Computed values

Calculations on WCo$_{2}$Ag in P4/mmm with DFT-LDA yield a calculated electronic band gap of 0.00 eV.
Calculations on NbMo$_{3}$N$_{4}$ in P-6m2 with r²SCAN yield a calculated electronic band gap of 0.00 eV.
Calculations on Ba$_{2}$CuO$_{2}$Cl in R-3m with HSE yield a calculated electronic band gap of 3.93 eV.
Calculations on RuSe$_{2}$ (ruthenium diselenide) in Pa-3 (at a pressure of 6 GPa) with HSE06@PBE yield a calculated electronic band gap of 0.94 eV. When RuSe2 (Pa-3) at ambient pressure is measured, the optical gap is 1.0 eV (298 K).
Calculations on Sr$_{4}$S$_{3}$O in Pm-3m with GGA-PBEsol yield a calculated electronic band gap of 2.01 eV.
With WC, we obtain for rock-salt NaBr in Fm-3m (+2% uniaxial strain along [001], other dimensions held) a calculated electronic band gap of 3.98 eV. In the lab, unstrained NaBr (Fm-3m) shows a band gap of 7.1 eV.
Calculations on SrSn$_{3}$Te$_{4}$ in Pm-3m with PBE0 (remark: doubtful: the run may have ended in a false, metastable or unconverged electronic or spin state) yield a calculated electronic band gap of 0.00 eV.
Calculations on NbVN2 in P-6m2 with DFT-LDA yield a calculated electronic band gap of 0.00 eV.